thallium(I) telluride [C2/c] by optB88-vdW -> a 16.057 Å, cell length b 9.130 Å, c lattice constant 31.739 Å, unit-cell angle β 100.45 deg
LuNi [Pnma] by MS2 -> a 6.823 Å, cell length b 4.028 Å, c lattice constant 5.273 Å
1T-zirconium disulfide by vdW-DF2 -> a 3.778 Å, c lattice constant 6.051 Å; vs experiment: a = 3.687, c = 5.862 Å (hexagonal)
CdCsSe<sub>3</sub>Sm [Cmcm] by DFT (PBE) -> a 4.366 Å, cell length b 16.359 Å, c lattice constant 11.353 Å; vs experiment: a = 4.3, b = 15.779, c = 11.201 Å (153 K, diffraction, on the paper's own axes)
B33 ZrNi [Cmcm] by DFT (PBEsol) -> a 3.260 Å, cell length b 9.877 Å, c lattice constant 4.016 Å; vs experiment: a = 3.268, b = 9.937, c = 4.101 Å (diffraction, on the paper's own axes)
scheelite SrWO4 [I41/a] by BEEF-vdW -> a 5.514 Å, c lattice constant 12.251 Å; vs experiment: a = 5.417, c = 11.951 Å (powder, diffraction)
marcasite-type ruthenium diphosphide by DFT (PBEsol) -> a 5.102 Å, cell length b 5.869 Å, c lattice constant 2.862 Å; vs experiment: a = 5.117, b = 5.891, c = 2.871 Å (diffraction, on the paper's own axes)
CsCl-type zirconium cobalt by revTPSS -> a 3.168 Å; vs experiment: a = 3.181 Å (CsCl type)
C<sub>2</sub>CaK<sub>2</sub>O<sub>6</sub> [R-3m] by revTPSS -> a 5.402 Å, c lattice constant 18.369 Å; vs experiment: a = 5.387, c = 18.16 Å (diffraction)
antifluorite magnesium plumbide by AM05 -> a 6.850 Å; vs experiment: a = 6.85 Å (antifluorite)
rock-salt potassium iodide by DFT (r2SCAN) -> a 7.098 Å; vs experiment: a = 7.06 Å
AgTe [Pnma] by DFT (PBEsol) -> a 19.676 Å, cell length b 8.854 Å, c lattice constant 4.592 Å; vs experiment: a = 20.1, b = 8.882, c = 4.614 Å (diffraction, on the paper's own axes)
iridium disulfide [Pnma] by PBE+D3 -> a 19.766 Å, cell length b 3.578 Å, c lattice constant 5.616 Å; vs experiment: a = 19.791, b = 3.567, c = 5.624 Å (diffraction, on the paper's own axes)
potassium magnesium carbonate [R-3m] by LAK -> a 5.143 Å, c lattice constant 17.130 Å; vs experiment: a = 5.154, c = 17.288 Å (single crystal, synchrotron single-crystal XRD)
α-magnesium bismuthide [P-3m1] by B3LYP -> a 4.713 Å, c lattice constant 7.499 Å; vs experiment: a = 4.666, c = 7.401 Å (D5_2 (La2O3 type))
LiLuF4 [I41/a] by hybrid DFT (HSE06) -> a 5.139 Å, c lattice constant 10.572 Å; vs experiment: a = 5.126, c = 10.53 Å (scheelite, single crystal)